Calculated properties

Within DFT-PBEsol, O3-LiNiO2 is found to have a net moment of 0.2 μB per atom. Within DFT (LDA), FeNi6Ge in P4/mmm is found to have a net moment of 0.6 μB per atom. Cu1 Mn1 O2 in P-1, no. 2 (+1% (001) biaxial strain) was studied in DFT-PBEsol, where its net moment equals 0.0 μB per atom. Fe3 Mn1 Ni1 Pt1 in Pm, no. 6 was studied in vdW-DF2, where its net moment equals 1.6 μB per atom. Fe3 Pt1 in Cmmm, no. 65 (constrained to the Fe3Ni lattice) was studied in DFT-PBEsol, where its net moment equals 1.6 μB per atom. Measurements on unstrained Fe3 Pt1 (Cu3Au type, Pm-3m) find a saturation moment per atom of 2.24 μB (0 K, ordered state). Co3 Ni1 Pd2 Pt2 in I-4m2, no. 119 (+1.5% (100) biaxial strain) was studied in DFT-PBEsol, where its net moment equals 1.0 μB per atom. Within DFT-PBEsol, Er2 Sb1 Se1 in R-3m, no. 166 is found to have a net moment of 1.3 μB per atom. Within DFT-PBEsol, D023 MnPd3 in I4/mmm, no. 139 (+2% (100) biaxial strain) is found to have a net moment of 1.1 μB per atom. Within DFT-PBEsol, Cr1 Pt3 in I4/mmm, no. 139 (constrained to the CrAu3 lattice) is found to have a net moment of 0.7 μB per atom. As measured, unstrained Cr0.25Pt0.75 (Pm-3m) has a saturation moment per atom of 0.63 μB (spontaneous magnetization). Al1 Fe1 Na2 O4 in P2/m, no. 10 was studied in DFT-r2SCAN, where its net moment equals 0.0 μB per atom. Within DFT-r2SCAN, TaNbCo4 in P-3m1 (remark: doubtful: two programs disagree under PBEsol) is found to have a net moment of 1.2 μB per atom. Fe1 Mg1 Se1 in P-3m1, no. 164 was studied in r²SCAN+D3(BJ)+SOC, where its net moment equals 0.9 μB per atom. Within DFT-HSE06, Ca1 Cu6 Gd1 La1 in P6/mmm, no. 191 is found to have a net moment of 0.9 μB per atom. Ca2CuAgMnO2S2 in I-4m2 was studied in PBEsol+SOC, where its net moment equals 0.4 μB per atom. Within r²SCAN+rVV10, rhombohedral BiFeO3 (under +1.8% shear between [0001] and [11-20]) is found to have a net moment of 0.0 μB per atom. Experimentally, BiFeO3 (perovskite) has a saturation moment per atom of 0.01 μB (in a saturating field, 5 K, weak ferromagnetism of canted antiferromagnet, epitaxial film, SQUID magnetometry). Within DFT-PBEsol, BaCuMnTe3 in P21/m is found to have a net moment of 0.7 μB per atom. Ge3 Pu1 in Pm-3m, no. 221 was studied in DFT-PBEsol (remark: not the ground state), where its net moment equals 0.0 μB per atom. Co6 Mg1 Ta1 in P4/mmm, no. 123 was studied in BLYP, where its net moment equals 0.8 μB per atom. Al2 Mn1 in P4/mmm, no. 123 was studied in DFT-r2SCAN, where its net moment equals 0.6 μB per atom. Au5 Ir1 in C2/m, no. 12 was studied in DFT-r2SCAN, where its net moment equals 0.1 μB per atom. Mo1 O6 Ta1 Ti1 in P-31c, no. 163 was studied in vdW-DF2, where its net moment equals 0.3 μB per atom. Within DFT-r2SCAN, Na2 Ni1 O4 Sn1 in P2/m, no. 10 (up-up-down magnetic order) is found to have a net moment of 0.1 μB per atom. SmCoGe in P4/nmm (on the lattice of SmCoSi) was studied in PBEsol+SOC, where its net moment equals 2.0 μB per atom. Within PBEsol+SOC, Np1 Sn3 in Pm-3m, no. 221 (+4.5% (001) biaxial strain) is found to have a net moment of 0.0 μB per atom. Within DFT-HSE06, Fe3 Pd1 in Pmmn, no. 59 is found to have a net moment of 2.4 μB per atom. Au3 Cu1 Re1 in C2/c, no. 15 (biaxially strained by -3% in the (100) plane, cell otherwise fixed) was studied in DFT-HSE06, where its net moment equals 0.5 μB per atom. Within DFT-HSE06, La3 Mn1 Sb5 in P6_3/mcm, no. 193 is found to have a net moment of 0.4 μB per atom. Zr3Ti3CN2 in P31m was studied in BEEF-vdW, where its net moment equals 0.1 μB per atom. Within DFT-HSE06, Fe1 Pd1 Zr2 in P4/mmm, no. 123 (parallel spins) (remark: doubtful) is found to have a net moment of 0.2 μB per atom. Mo3 O8 Ta1 in R-3, no. 148 was studied in DFT-PBEsol, where its net moment equals 0.6 μB per atom. Within TASK, Al2 Co1 Pt2 in I4/mmm, no. 139 (constrained to the Ru2CoAl2 lattice) is found to have a net moment of 0.4 μB per atom. Within DFT-HSE06, La1 Mn1 O6 Sb1 in P312, no. 149 is found to have a net moment of 0.3 μB per atom.